First-principles data

BaSrCa2Ti4O12 (I4/mmm, tetragonal), +3% (001) biaxial strain, out-of-plane dimension fixed by PBE0+D3(BJ)-ATM -> calculated band gap 3.85 eV
Ga2S2Se (Imm2, orthorhombic), under biaxial strain of -1.2% in the (100) plane by PBE -> longest distance from Ga to its first shell of neighbours 2.371 Å, strain normal to the (100) plane 0.257 %
Cd2HgZnTe4 (P3m1, trigonal), P3m1-ordered, unlike-pair fraction 10% by LDA (remark: doubtful: the result may owe much to the strain of another method's geometry) -> calculated band gap 0.00 eV
CdHgZnTe3 (P3m1), -3.6% biaxial strain in the (0001) plane by PBEsol -> lattice constant a 4.332 Å, lattice constant c 11.35 Å, density 6.856 g/cm³, mean distance to the nearest neighbour 2.690 Å, shortest distance from Zn to its first shell of neighbours 2.616 Å, longest distance from Zn to its first shell of neighbours 2.642 Å
MgZnO2 (R-3m, rhombohedral), under biaxial strain of -0.75% in the (0001) plane by PET-OMat-S (machine-learned potential) -> lowest optical phonon at the zone centre (negative if imaginary) 155.9 cm⁻¹
Pd4GeSi3 (Pm, monoclinic) by PBEsol -> energy of formation -0.58 eV per atom
GeScSbS4 (R3m, rhombohedral) by LDA -> calculated band gap 0.00 eV
ScGaO3 (Pnma, orthorhombic) by optB88-vdW -> calculated band gap 4.05 eV
Zr2TiN3 (Immm) by PBE -> density of states within about 0.2 eV of the Fermi level 0.390 states/eV per atom
rock-salt strontium monoselenide by PBEsol -> hole mass (harmonic mean over directions) 0.398 m_e
rhombohedral tetraaluminium tricarbide, +3% (0001) biaxial strain, out-of-plane dimension fixed by WC (remark: doubtful) -> mean electron mass 0.32 electron masses
MoTe2 (molybdenum(IV) telluride), atomically thin sheet, uniaxial strain of +1.6% in the sheet plane, transverse to the shortest primitive vector, no Poisson relaxation by PBEsol -> mean distance to the nearest neighbour 2.708 Å, height between the outermost atoms 3.590 Å, shortest distance from Mo to its first shell of neighbours 2.708 Å, longest distance from Mo to its first shell of neighbours 2.717 Å
gray elemental selenium by r²SCAN+D3(BJ) -> calculated band gap 1.11 eV [measured: band gap 1.79 eV]
Fe4N (tetrairon mononitride) (Pm-3m, cubic) by PBEsol -> elastic constant C44 50.78 GPa, largest spin moment on one atom 2.939 μB [measured: ordered moment 2 μB (perovskite type, for Fe, Fe(f) site)]
3C-SiC (F-43m) by GW (G0W0 from PBE) -> calculated band gap 2.13 eV [measured: band gap 2.4 eV (3C, indirect)]
high quartz (silicon(IV) oxide) by PBE -> lowest optical phonon at the zone centre (negative if imaginary) -55.24 cm⁻¹, mean electronic relative permittivity 2.354 [measured: SiO2 (amorphous): electronic permittivity 2.1]
CdZn3O4 (Amm2) by PBEsol (remark: without LO-TO splitting) -> top optical phonon 572 cm⁻¹
Ti2Mo2CN3 (Imm2, orthorhombic), sheared by +6.75% between the [001] and [100] axes by r²SCAN -> density of states within about 0.2 eV of the Fermi level 0.359 states/eV per atom, energy relative to the unstrained cell 25.73 meV/atom, shear stress 12.31 GPa
GaVS2Se2 (Pm, monoclinic), sheared by +2.4% between the [001] and [010] axes by PBE+D3(BJ) -> density of states within about 0.2 eV of the Fermi level 0.485 states/eV per atom, spin polarisation near the Fermi level 18.09 %, energy relative to the unstrained cell 1.192 meV/atom, shear stress 0.798 GPa
AuCuSn2 (P-6m2, hexagonal) by PET-OMat-S (machine-learned potential) -> volume 21.6 Å³ per atom
Co2SeO4F2 (C2/c, monoclinic) by r²SCAN -> largest spin moment on one atom 2.690 μB
TiFeCoPt (P4mm), +2% uniaxial strain along [110] by PBE -> lattice constant a 3.169 Å, lattice constant c 5.479 Å, density 10.80 g/cm³, mean distance to the nearest neighbour 2.517 Å, shortest distance from Ti to its first shell of neighbours 2.517 Å, longest distance from Ti to its first shell of neighbours 2.685 Å
W2MoC3 (P-6m2) by PBE -> energy of formation -0.20 eV per atom
2H-barium manganese trioxide (P6_3/mmc, hexagonal), under biaxial strain of -1% in the (10-10) plane by SevenNet-0 (machine-learned potential) (remark: not the ground state) -> volume 14.2 Å³ per atom [measured: unstrained BaMnO3 (P63/mmc): volume 13.54 Å³/atom (diffraction)]